DFT results

Calculations on Ba3RhO6 [C2/m] with r2SCAN (remark: not the ground state) yield a net magnetic moment μ of 0.3 μB/atom. With r2SCAN, we obtain for ZnC4H4Se2S2 [C2] a formation energy from the elements of 0.0 eV atom⁻¹. Calculations on Ga2NSb [Pmc21] (at 8 GPa) with r2SCAN yield a lattice parameter along the a axis of 3.590 Å, a b-axis lattice constant of 6.433 Å, a lattice parameter c of 6.013 Å, a crystal density of 6.582 g/cm3, a mean distance to the closest neighbouring atom of 2.113 Å and a shortest bond length from N to its first coordination sphere of 1.940 Å. With LDA, we obtain for FeB [P-6m2] (+0.75% biaxial strain in the (11-20) plane) a lowest optical phonon frequency at Γ (imaginary shown as negative) of 582.5 cm^-1. Calculations on ordered Sn0.4Si0.4Ge0.2 [R3m] (-2.4% uniaxial strain along [0001]) with PBEsol yield an electronic DOS in a window of about ±0.2 eV centered on the Fermi energy of 0.058 states/eV per atom, an E_strain of 5.657 meV/atom and a σ (uniaxial, tension positive) of -2.886 GPa. Calculations on AsSeCl [P21/m] with HSE06+D3(BJ) yield a calculated minimum direct band gap of 1.432 eV, a harmonic mean of the directional hole effective masses of 1.030 m0, a VRH shear modulus G of 12.14 GPa, an E_VRH of 31.52 GPa and a Hill-averaged Poisson ratio of 0.298. Calculations on MoCoP [P-62m] with r2SCAN (remark: doubtful) yield a resistivity ρ at 300 K of 72 uOhm cm. With PBEsol, we obtain for NiZrF6 [Fm-3m] (-0.75% biaxial strain in the (001) plane) a net magnetic moment μ of 0.2 μB/atom. With r2SCAN, we obtain for ordered Sn0.25Si0.25Ge0.5 [Fmm2] (+3% biaxial strain in the (010) plane) an electronic DOS in a window of about ±0.2 eV centered on the Fermi energy of 0.052 states/eV per atom, an E_strain of 15.79 meV/atom and a direction-averaged in-plane stress σ_ip (positive for tension) of 3.081 GPa. With LDA, we obtain for L12 Pt3Ag [Pm-3m] (remark: without LO-TO splitting) an ω_max(Γ) of 215 cm^-1. With SevenNet-l3i5+D3(BJ) (machine-learned potential), we obtain for YNbO4 [Cmmm] a V/N of 14 Å³ per atom. Experiment gives YNbO4 (C2/c) a volume of 12.22 Å³/atom (diffraction). With LDA, we obtain for BaAs2P [C2/m] a V/N of 25 Å³ per atom. Calculations on ordered Zn0.5Cd0.5O2 [P21/c] with MACE-MPA-0 (machine-learned potential) yield a transverse wave speed c_T in a polycrystalline solid of 2.633 km/s and a θ_D from elastic constants of 390.4 K. Calculations on Na3SeO4H [P-43m] with r2SCAN yield a crystal density of 2.764 g/cm3, a mean distance to the closest neighbouring atom of 2.002 Å, a lattice parameter along the a axis of 5.039 Å and an average distance from the Na site to its 6 nearest neighbors of 2.447 Å. With DD-r2SCANH, we obtain for Ba2YAu5S6 [C2/m] a calculated minimum direct band gap of 1.830 eV. With vdW-DF-C09, we obtain for MgAu5As [P4/mmm] a bulk elastic modulus of 121 GPa.